Computed values

| crystal | space group | system | measured | functional | remark | highest optical phonon frequency at Γ [cm^-1] |
|---|---|---|---|---|---|---|
| NiAs-type ScTe | - | -1.5% uniaxial deformation along [11-20] | - | HSE06 | without LO-TO splitting | 221 |
| MnO | P63mc | on the lattice of CdO | unstrained MnO (rhombohedrally distorted rock salt, type-II antiferromagnetic, Fm-3m): highest zone-centre phonon = 293.6 cm⁻¹ (single crystal, 4.3 K, inelastic neutron scattering) | PBEsol | without LO-TO splitting | 349 |
| dry ice (CO2) | - | - | CO2 (alpha-CO2 (cubic), Pa-3): highest zone-centre phonon = 2344 cm⁻¹ (film, 65 K, infrared transmission spectroscopy) | rVV10 | without LO-TO splitting | 2298 |
| Ga5AlP4Sb2 | Pmm2, orthorhombic | (001) biaxial strain, ε = -1.5% | - | r2SCAN | without LO-TO splitting | 423 |
| BiGaF6 | R-3, rhombohedral | ε_biax = +1% in the (11-20) plane, all other strains zero | - | HSE06 | without LO-TO splitting | 603 |
| ZnGeO3 | Amm2, orthorhombic | +2.4% uniaxial deformation along [010], cell otherwise fixed | - | r2SCAN+D3(BJ)-ATM | without LO-TO splitting | 817 |
| RuAl2 | Fddd, orthorhombic | +1.5% uniaxial deformation along [010] | - | PBEsol | without LO-TO splitting | 472 |
| ordered AlP0.4As0.2Sb0.4 | R3m, rhombohedral | ε_biax = -3% in the (0001) plane, all other strains zero | - | r2SCAN | without LO-TO splitting | 470 |
| Ca2Zn3O5 | R-3m, rhombohedral | - | - | PET-MAD-S 1.6 (machine-learned potential) | without LO-TO splitting | 608 |
| rock-salt MgSe | - | -1% uniaxial deformation along [111] | - | PET-OMat-S (machine-learned potential) | without LO-TO splitting | 181 |
| Rb4HClBr2 | P2/m, monoclinic | - | - | CHGNet 0.3.0+D3(BJ) (machine-learned potential) | without LO-TO splitting | 542 |
| MgZn2In2Se6 | P1, triclinic | (100) biaxial strain, ε = +1% | - | PBEsol | without LO-TO splitting | 308 |
| Fe5Ni | P4/mmm | - | - | PBEsol | not the ground state; without LO-TO splitting | 336 |
| Au2SbCuIn2 | P-4m2 | - | - | SevenNet-l3i5 (machine-learned potential) | without LO-TO splitting | 128 |
| ordered Hg0.25Mg0.75Se0.75Te0.25 | P3m1, trigonal | (11-20) biaxial strain, ε = -2.4% | - | PBEsol | without LO-TO splitting | 285 |
| PtN2O2 | R-3m | +4.5% biaxial strain in the (0001) plane | - | rev-vdW-DF2 | without LO-TO splitting | 2426 |